Calculated properties

## Nb2RuMo (space group C2/m)
r2SCAN+SOC results
electronic density of states near the Fermi level (within about 0.2 eV): 0.697 states/eV per atom
⟨v_F⟩: 5.503 10⁵ m/s

## CoNiCuAl2 (space group P3m1)
DFT-HSE06 results
remark: without LO-TO splitting
highest Γ-point phonon frequency: 391 1/cm

## In2Te5 (space group I4/m)
DFT-r2SCAN results
bulk modulus K: 17 GPa

## InGa4PAs4 (space group R3m)
PET-OMAD-S+D3(BJ) (machine-learned potential) results
ΔH_f: -0.23 eV/atom

## WRuAl₂ (space group P4/mmm, No. 123)
DFT-HSE06 results
calculated band gap: 0.00 eV

## Ru₂Ni₃Ag (space group P4/mmm, No. 123)
HSE12s results
frequency of the lowest Γ-point optical mode (negative values denote imaginary frequencies): 84.18 1/cm

## alpha-ZnP₂ (space group P4₃2₁2, No. 96), (001) plane strained biaxially by +2%
DFT-HSE06 results
calculated direct gap E_g,dir: 2.121 eV
measured: unstrained ZnP2 (P41212): smallest direct gap = 2.46 eV (optical spectra)

## In2GaP2Bi (space group Cm)
r2SCAN+SOC results
remark: doubtful: it includes the strain energy of another functional's geometry
ΔH_f: -0.22 eV/atom

## CaMg₂Zn₃ (space group P4/mmm, No. 123)
optPBE-vdW results
frequency of the lowest Γ-point optical mode (negative values denote imaginary frequencies): 75.80 1/cm

## RbNaZnS₂ (space group C2/c, No. 15)
SevenNet-0 (machine-learned potential) results
frequency of the lowest Γ-point optical mode (negative values denote imaginary frequencies): 37.75 1/cm

## SrMgSe4 (space group I222)
DFT-HSE06 results
calculated direct gap E_g,dir: 2.615 eV

## WCo₂Ni (space group P4/mmm, No. 123)
DFT-r2SCAN results
remark: doubtful: the average over energy may be far from the value at the Fermi level itself, and can even change the other way
electronic density of states near the Fermi level (within about 0.2 eV): 0.501 states/eV per atom

## InAl3 (space group Cmmm)
PBEsol+D3(BJ) results
cell volume per atom: 17.9 Å3/atom

## PtPd₂In (space group P4/mmm, No. 123)
PET-MAD-S 1.6 (machine-learned potential) results
remark: without LO-TO splitting
highest Γ-point phonon frequency: 193 1/cm

## Sn₂TiS₂Se₄ (space group P3m1, No. 156)
r2SCAN+D3(BJ) results
remark: doubtful
conduction-band effective mass: 0.90 m0

## SrNiRuGe₂ (space group I-4m2, No. 119)
AM05 results
electronic density of states near the Fermi level (within about 0.2 eV): 0.385 states/eV per atom

## Hf8Ga2SiGe (space group P422)
DFT-PBEsol results
cell volume per atom: 18.8 Å3/atom

## Al₅C₃N (space group P6₃mc, No. 186), (0001) plane strained biaxially by +2%
DFT-PBEsol results
remark: without LO-TO splitting
highest Γ-point phonon frequency: 865 1/cm
measured: unstrained Al5C3N (P63mc): highest zone-centre phonon = 855 cm⁻¹ (powder, Raman backscattering)

## CaCdV₂O₇ (space group C2, No. 5)
DFT (LDA) results
remark: doubtful: it includes the strain energy of another functional's geometry
ΔH_f: -2.63 eV/atom

## Ca2SnTe3 (space group P-3m1)
DFT-PBEsol results
Debye characteristic temperature from elastic data: 230.6 K

## monoclinic Cu₂SiS₃, (001) plane strained biaxially by +1.5%
r2SCAN+D3(BJ) results
calculated band gap: 1.58 eV
measured: unstrained Cu2SiS3 (Cc): band gap = 2.56 eV (powder)

## NiInSn (space group Ima2)
SG4 results
cell volume per atom: 18.1 Å3/atom

## VB2 (space group R-3m)
PET-OMat-S (machine-learned potential) results
frequency of the lowest Γ-point optical mode (negative values denote imaginary frequencies): 280.5 1/cm

## CdZnSSe (space group P-6m2)
r2SCAN+rVV10 results
ΔH_f: -0.63 eV/atom

## Cs₂CdMgI₂Br₄ (space group I4/mmm, No. 139)
DFT-r2SCAN results
cell volume per atom: 35.7 Å3/atom

## KBrCl₂ (space group P6₃/mmc, No. 194)
DFT-PBEsol results
ΔH_f: -1.13 eV/atom

## CaMgAgY (space group F-43m)
optB88-vdW results
electronic density of states near the Fermi level (within about 0.2 eV): 0.722 states/eV per atom
⟨v_F⟩: 3.984 10⁵ m/s

## HgBiOSe (space group C2, No. 5)
DFT-r2SCAN results
cell volume per atom: 22.6 Å3/atom

## NbW₂ (space group Cmme, No. 67)
DFT-HSE06 results
remark: doubtful: it includes the strain energy of another functional's geometry
ΔH_f: -0.03 eV/atom

## Ag2ZnPbS4 (space group I-4), -1.5% biaxial strain in the (001) plane, other dimensions held
DFT-HSE06 results
calculated direct gap E_g,dir: 0.826 eV
E(ε) − E(0): 4.175 meV/atom
mean biaxial stress (tension positive): -1.924 GPa

## MgMnC₂O₆ (space group R-3, No. 148)
M08-SO results
calculated band gap: 9.20 eV

## LuScTe (space group P4/nmm)
DFT-r2SCAN results
density: 8.057 g/cc
mean NN distance: 3.006 Å
a-axis lattice constant: 4.167 Å
length of lattice vector c: 8.249 Å
average distance from the Lu site to its 5 nearest neighbors: 3.067 Å